Computed values

LiPF6 (Fm-3m)
functional: r²SCAN0
calculated VBM–CBM gap: 12.00 eV

BeMnCl4 (Cmcm)
functional: r²SCAN+rVV10
largest atom-resolved magnetic moment: 4.40 μ_B
μ0M: 0.00 T
energy change from FM to the most stable non-FM ordering: -5 meV per magnetic atom

CeCuP (P63/mmc)
functional: DFT (r2SCAN)
mass density: 6.78 g cm⁻³
energy relative to competing phases: 96 meV atom⁻¹
atomisation energy per atom: 4.83 eV/atom
total DOS at the Fermi energy: 0.90 per eV per atom

Ra2LuNbO6 (Fm-3m)
functional: G0W0@r²SCAN, before the exciton
calculated G0W0 band gap without excitonic effects: 4.83 eV

MnFeB (P4/mbm)
functional: DFT (r2SCAN)
shear modulus: 154 GPa
Young's modulus: 356 GPa

Ba4P2O (I4/mmm)
functional: r²SCAN+rVV10
mass density: 4.75 g cm⁻³
energy relative to competing phases: 12 meV atom⁻¹
atomisation energy per atom: 4.40 eV/atom

Cs7I6 (R-3)
functional: DFT (r2SCAN)
ΔHf: -1.62 eV/atom

RbScO2 (R-3m)
functional: hybrid DFT (HSE06)
average volume per atom: 14.6 Å³/atom
experiment: RbScO2 (P63/mmc): volume = 14.63 Å³/atom (diffraction)

GdNiZn (Pnma)
functional: DFT (PBE)
mass density: 8.52 g cm⁻³
energy relative to competing phases: -20 meV atom⁻¹
atomisation energy per atom: 3.62 eV/atom
total DOS at the Fermi energy: 0.74 per eV per atom

Cr3MnZnB5 (Cmcm)
functional: DFT (r2SCAN)
largest atom-resolved magnetic moment: 2.79 μ_B
μ0M: 0.20 T
absolute spin polarisation at the Fermi level: 15 %
energy change from FM to the most stable non-FM ordering: -9 meV per magnetic atom

Y3Cm2P4 (R-3m)
functional: DFT (r2SCAN)
mass density: 6.46 g cm⁻³
energy relative to competing phases: 46 meV atom⁻¹
atomisation energy per atom: 5.29 eV/atom
total DOS at the Fermi energy: 0.33 per eV per atom

Ba2Fe6O11 (R3)
functional: PBE+U
largest atom-resolved magnetic moment: 3.86 μ_B
μ0M: 0.00 T
energy change from FM to the most stable non-FM ordering: -357 meV per magnetic atom